First-principles data

Within r²SCAN+rVV10, Bi$_4$MgS$_7$ (Cm) is found to have a computed band gap of 1.5 eV.

Within r²SCAN+rVV10, NaSmTe$_2$ (R$\bar{3}$m) (remark: 4f levels left out) is found to have a computed band gap of 1.4 eV.

Within r2SCAN, Ag$_2$GaBO$_4$ (I$\bar{4}$) is found to have a computed band gap of 0.9 eV.

Within r2SCAN, CaTi2O5 (Pmmn) is found to have a computed band gap of 3.5 eV.

defect chalcopyrite magnesium gallium selenide was studied in r²SCAN+rVV10, where its computed band gap equals 2.5 eV. In experiments on MgGa2Se4 (I-4), the band gap is 2.96 eV (defect chalcopyrite-like, tetragonal, powder, 300 K, UV-Vis-NIR diffuse reflectance).

Within r²SCAN+rVV10, NH4BeF3 (P21/c) is found to have a computed band gap of 7.6 eV.

Li$_2$SnTeO$_6$ (Pnn2) was studied in r2SCAN, where its computed band gap equals 3.1 eV. Measurements on it find a band gap of 4.0 eV.

Within r²SCAN+rVV10, antifluorite sodium selenide is found to have a computed band gap of 2.6 eV.

Within r²SCAN+U, YFeF$_6$ (Fm$\bar{3}$m) is found to have a computed band gap of 4.3 eV.

Within r2SCAN, ZrIr (Cmcm) is found to have a computed band gap of 0.0 eV.

Within r2SCAN, K$_2$Cu(CO$_3$)$_2$ (Fdd2) is found to have a computed band gap of 1.6 eV.

LiSmO$_2$ (P2$_1$/c) was studied in r2SCAN (remark: 4f levels left out), where its computed band gap equals 4.2 eV.

HgCd$_5$O$_6$ (C2/m) was studied in r2SCAN, where its computed band gap equals 0.0 eV.

Within r2SCAN, NaAgZr$_2$F$_{11}$ (P$\bar{1}$) is found to have a computed band gap of 1.2 eV.

Within r²SCAN+rVV10, NaLuCl$_4$ (Pbcn) is found to have a computed band gap of 5.5 eV.

Within r²SCAN+rVV10, KCuTe (P6$_3$/mmc) is found to have a computed band gap of 1.1 eV.

Within r2SCAN, Ce$_7$Ir$_3$ (P6$_3$mc) is found to have a computed band gap of 0.0 eV.

Within r2SCAN, Rb2Al2Sb2O7 (P-3m1) is found to have a computed band gap of 4.0 eV.

Within r2SCAN, Ba$_2$Nd$_2$Cu$_2$Ti$_2$O$_{11}$ (P4/mmm) (remark: 4f levels left out) is found to have a computed band gap of 0.5 eV.

Within r2SCAN, HgAs$_2$O$_6$ (P$\bar{3}$1m) is found to have a computed band gap of 1.5 eV.